How well do first-principles methods describe K3DyV2O8 (P-3m1)?

Lattice constant a. Calculations give 6.013 Å with PBE+U. In the lab it is 5.902 Å (293 K, diffraction).

Volume. Calculations give 17.2 Å³/atom with PBE+U and 16.29 Å³/atom with DFT (r2SCAN). Experiment gives 16.38 Å³/atom (293 K, diffraction).

Lattice constant c. Calculations give 7.688 Å with PBE+U. Measurements give 7.605 Å (293 K, diffraction).